Compound; Symmetry; Case; Theory; Remark; Result; experiment
Dy6Al2O; Fm-3m, cubic; -; PBEsol; -; magnetic moment per atom 3.2 μ_B/atom; -
V2CrRh5; Cm; -; OFR2; doubtful; "average DOS within approximately ±0.4 eV of the Fermi level 0.962 states/eV per atom; near-E_F spin polarization 1.41 %; maximum site-projected spin moment 2.139 μB"; -
Ba3SrNi4O8; Imm2, orthorhombic; +1% uniaxial strain along [001]; PET-OMat-S (machine-learned potential); -; volume per atom 16 Å^3/atom; -
C5H4Br2OS2; C2/c, monoclinic; -; r²SCAN+D3(BJ); -; volume per atom 15 Å^3/atom; volume = 15.00 Å³/atom (100 K, diffraction)
Ba2MnIn2O6; R-3m; -; PBEsol; -; E_form -1.8 eV per atom; -
Sn2MnTe4; C2/m, monoclinic; spins parallel; SOGGA; -; volume per atom 28 Å^3/atom; -
MgMnF6; P312, trigonal; -; SCAN; -; maximum site-projected spin moment 2.693 μB; -
Ga2Si2O7; C2/m, monoclinic; -; PBEsol; -; "speed of sound (shear waves, polycrystal) 3.690 km s⁻¹; θ_D^el 565.8 K"; -